monoclinic Cs4Co2SeS3F2 (Cm) | r2SCAN+rVV10 (remark: doubtful: it includes the strain energy of another functional's geometry) | ΔE_f: -1.43 eV/atom
RuCo4Si5 (P4/mmm) | PBEsol | ΔE_f: -0.55 eV/atom
trigonal Ca2RuZn6 (P-3m1) | LDA (remark: doubtful: it includes the strain energy of another functional's geometry) | ΔE_f: -0.14 eV/atom
orthorhombic Mg4BiSbP2O12 (Amm2) | MACE-MPA-0 (machine-learned potential) | ΔE_f: -2.48 eV/atom
SrZnGa2 (Cmcm) | HSE06 (remark: doubtful: it includes the strain energy of another functional's geometry) | ΔE_f: -0.33 eV/atom
orthorhombic Sr4Al2InPbBi8 (Pmm2) | rSCAN (remark: doubtful: it includes the strain energy of another functional's geometry) | ΔE_f: -0.39 eV/atom
rhombohedral In5Ga3NAs7 (R3) | PBEsol | ΔE_f: -0.04 eV/atom
monoclinic CaCrMoO6 (Cm) | LAK (remark: doubtful: it includes the strain energy of another functional's geometry) | ΔE_f: -2.43 eV/atom
rhombohedral CdSnO3 (R3c) | r2SCAN (remark: doubtful: it includes the strain energy of another functional's geometry) | ΔE_f: -1.63 eV/atom
trigonal YScSe2 (P-3m1) | HSE06 (remark: doubtful: it includes the strain energy of another functional's geometry) | ΔE_f: -1.84 eV/atom
tetragonal ordered ScTa0.5Nb0.5Ge (P-4m2) | r2SCAN | ΔE_f: -0.70 eV/atom
RuTlOCl4 (C2/m) | r2SCAN (remark: doubtful: it includes the strain energy of another functional's geometry) | ΔE_f: -0.91 eV/atom
Fe3Ru5Co2Ni4 (Amm2) | BEEF-vdW (remark: doubtful: it includes the strain energy of another functional's geometry) | ΔE_f: 0.14 eV/atom
monoclinic Cu2CdGeSTe3 (Cm) | PBEsol | ΔE_f: -0.19 eV/atom
Ti2MoSb (P4/mmm) | PET-OMat-S (machine-learned potential) | ΔE_f: -0.31 eV/atom
tetragonal Li3PO4 (I-42m) | PBEsol | ΔE_f: -2.47 eV/atom [lab value: Li3PO4 (Pmn21): formation enthalpy -2096 kJ/mol (powder, 298.15 K, evaluated thermochemical data)]
BaSr2Ca3 (P4/mmm) | r2SCAN | ΔE_f: 0.03 eV/atom
tetragonal AgCu3 (P4/nmm) | r2SCAN | ΔE_f: 0.05 eV/atom
tetragonal CoSn2 (I4/mcm) | BEEF-vdW | ΔE_f: -0.02 eV/atom
CoCu5Al4 (C2/m) | HSE06 (remark: doubtful: it includes the strain energy of another functional's geometry) | ΔE_f: -0.18 eV/atom
RhNi3Se8 (P-3m1) | r2SCAN+D3(BJ) | ΔE_f: -0.38 eV/atom
rhombohedral MgNiO3 (R-3) | rVV10 (remark: doubtful: it includes the strain energy of another functional's geometry) | ΔE_f: -1.70 eV/atom
cubic Hg3PbTe4 (Pm-3m) | PET-OMat-S (machine-learned potential) | ΔE_f: -0.07 eV/atom
monoclinic ordered ZrS0.2Se1.8 (Cm) | rev-vdW-DF2 | ΔE_f: -1.40 eV/atom